Formula	Space group	Case	Theory	Remark	Result	measured
ordered In₀.₅Al₀.₅Sb₀.₅As₀.₅ (112̄0) surface	P3m1, trigonal	13.0 Å thick film	DFT-HSE06	-	theoretical lowest direct bandgap 1.401 eV	-
Hg₂MgSeTe₂ (010) surface	Cm, monoclinic	9.0 Å thick film	DFT-HSE06	-	⟨d_NN⟩ 2.647 Å; film thickness t from the outermost nuclear positions 7.416 Å; minimum nearest-neighbour distance 2.521 Å	-
BiIn₅Mg₂ (100) surface	Pbam, orthorhombic	10.2 Å thick film	DFT-PBEsol	doubtful: the cells may differ in a second way, such as a distortion that only some of them made, so their differences needn't come from the stated change	surface energy per unit area 0.50 J/m2	-
As₃GeHf₂	P4̄m2, tetragonal	neutral Hf vacancy defect, 24 atoms per supercell	DFT-r2SCAN	doubtful: the average over energy may be far from the value at the Fermi level itself, and can even change the other way	DOS near E_F (about ±0.4 eV) 0.347 states/eV per atom	-
CCrGaTa	P3̄m1, trigonal	Ge atom occupying a C lattice site (next to 6 Cr), 1 out of 8	PBEsol+DMFT	doubtful: the result may owe much to the strain of another method's geometry	maximum dynamically screened moment of a d shell in the paramagnetic state 0.939 μ_B; largest instantaneous d-electron local moment 2.226 μ_B	-
AgInMgSSe₂	Cm, monoclinic	-	CAM-B3LYP	-	theoretical band-gap energy 3.81 eV	-
LaMgSn	P6₃/mmc, hexagonal	As atom occupying a Sn lattice site, 1 out of 12	DFT-PBEsol	-	substitutional energy -0.41 eV	-
4H-NbSe₂	P6̄m2, hexagonal	Br atom occupying a Se lattice site (site 1 of 4), 1 out of 24	rev-vdW-DF2	-	substitutional energy -0.64 eV	-
ordered AgAlS₀.₅Te₁.₅	C2, monoclinic	-	DFT-HSE06	-	calculated density 5.045 g/cc; ⟨d_NN⟩ 2.491 Å; a-axis lattice constant 12.99 Å; unit-cell parameter b 6.288 Å; cell length c 6.171 Å; interaxial angle β in the conventional cell 116.6 °	-
Ba₃MnNb₂O₉	P3̄m1, trigonal	-	DFT-HSE06	-	theoretical largest gap near E_F 2.654 eV; theoretical energy gap between occupied and unoccupied states 2.654 eV; maximum spin magnetic moment on a single atom 4.552 μ_B	ordered moment 4.91 μB (for Mn, 1.5 K, neutron powder diffraction)
YPt2Ge2	P4/nmm	-	DFT-HSE06	doubtful: it includes the strain energy of another functional's geometry	formation energy per atom -1.02 eV per atom	-
CdZnS2	I-4m2	Te substituting for S (next to 2 Cd and 2 Zn), 1 in 16	PET-OMat-S+D3(BJ) (machine-learned potential)	-	substitutional energy 1.16 eV	-
Ca₅Ga₃	Fmmm, orthorhombic	neutral Ga vacancy defect (site 2 of 3), 32 atoms per supercell	DFT-PBEsol	doubtful: the average over energy may be far from the value at the Fermi level itself, and can even change the other way	DOS near E_F (about ±0.4 eV) 0.854 states/eV per atom	-
Mg14ZrNi	P-6m2	neutral Mg vacancy (next to 10 Mg and 2 Zr), 32-atom cell	r²SCAN+rVV10+SOC	-	DOS near E_F (about ±0.4 eV) 0.498 states/eV per atom	-
hexagonal Cu₃P	-	neutral Cu vacancy defect (site 3 of 4), 24 atoms per supercell	DFT-r2SCAN	-	DOS near E_F (about ±0.4 eV) 0.172 states/eV per atom	-
Fe7Pt6	R-3m	(10-11) surface, 12.2 Å film	BEEF-vdW	doubtful: it includes the strain energy of another functional's geometry	surface energy per unit area 1.81 J/m2	-
AsClSe	P3m1, trigonal	sheet, N = 2 layers	DFT (LDA)	-	orientationally averaged effective hole mass (harmonic average) 0.827 m_e	-
Fe₅Ni₇ (100) surface	C2/m, monoclinic	15.8 Å thick film	WC	-	magnetic moment per atom 1.53 μB per atom	-
Co₃Mn	R3̄m, rhombohedral	-	HLE17	-	DOS near E_F (about ±0.4 eV) 0.945 states/eV per atom; DOS spin polarization near E_F -75.65 %	-
BSe	-	Si atom occupying a B lattice site in a sheet, 1 out of 32	DFT-r2SCAN	doubtful	WF 3.19 eV	-
Ba2RhPdGa	P4/nmm	neutral Pd-on-Ga antisite, 30-atom cell	r²SCAN+SOC	-	DOS near E_F (about ±0.4 eV) 0.478 states/eV per atom	-
Fe5Al4Si	P4/mmm	(110) surface, 4.0 Å film	PBEsol+SOC	-	maximum spin magnetic moment on a single atom 2.020 μ_B; magnitude of the largest atomic orbital magnetic moment 0.065 μ_B	-
Li2PdSb	F-43m	neutral Sb vacancy, 32-atom cell	DFT-r2SCAN	-	DOS near E_F (about ±0.4 eV) 0.312 states/eV per atom	-
C₃Ge₇Si₂	Cm, monoclinic	neutral Si vacancy defect (site 2 of 2), 36 atoms per supercell	DFT-r2SCAN	-	DOS near E_F (about ±0.4 eV) 0.132 states/eV per atom	-